Computed values

1. hexagonal hafnium diboride, pressure: 5 GPa: PET-OMAD-S (machine-learned potential) Hill-averaged shear modulus GH 217.2 GPa, VRH Young's modulus 500.9 GPa, elastic modulus C11 562.3 GPa, elastic modulus C12 52.27 GPa, elastic modulus C13 140.5 GPa, elastic modulus C33 382.5 GPa; vs experiment: HfB2 (P6/mmm) at ambient pressure: shear modulus = 223 GPa (ceramic), Young's modulus = 581 GPa (polycrystal, 97.2% dense, micro-indentation at 3 N)
2. Hg1 O2 Rb2 in I4/mmm: PBE0@PBE calculated band gap 4.4 eV